Computed values

r2SCAN+rVV10 gives NiSb (P63/mmc) (on the lattice of NiAs) a theoretical band-gap energy of 0.00 eV.

HSE06@PBE predicts that cadmium dichloride (#166) (at p = 6 GPa) has a theoretical band-gap energy of 4.75 eV. As measured, CdCl2 (R-3m) at ambient pressure has a band gap of 6.4 eV (single crystal, near-normal-incidence reflectance).

GGA-PBEsol gives CuAl (#187) a theoretical band-gap energy of 0.00 eV. Experiment gives CuAl (body-centered orthorhombic) a band gap of 0 eV (metallic, no gap).

GW (G₀W₀@PBE) predicts that BeZnS2 (#156) (uniaxial strain ∥ [0001]: +2%) has a theoretical band-gap energy of 4.26 eV.

LDA gives MgAl (#227) a theoretical band-gap energy of 0.00 eV. When MgAl (phase not stated) is measured, the band gap is 0 eV (metallic, no gap).

TPSS gives vanadium(II) selenide (#194) (remark: not the ground state) a theoretical band-gap energy of 0.00 eV.

WC gives antifluorite dimagnesium plumbide a theoretical band-gap energy of 0.00 eV.

LDA predicts that niobium iron antimonide half-Heusler has a theoretical band-gap energy of 0.52 eV. As measured, it has a band gap of 0.41 eV (room-temperature FTIR reflectance).

GW (G₀W₀@PBE) gives TiPtSn (#216) (lattice parameters set to TiPtGe values) a theoretical band-gap energy of 1.25 eV.

LDA gives LuPd2Si2 (#139) a theoretical band-gap energy of 0.00 eV. Measurements on it find a band gap of 0 eV (a metal, no gap).

HSE06+D3(BJ) gives zinc-blende BeSe (F-43m) (at 4 GPa) a theoretical band-gap energy of 3.36 eV. As measured, BeSe (adamantine, F-43m) at ambient pressure has a band gap of 4.3 eV (300 K).

GW (G₀W₀@PBE) predicts that cubic trilithium antimonide has a theoretical band-gap energy of 1.42 eV. In the lab, it shows a band gap of 1.25 eV (β).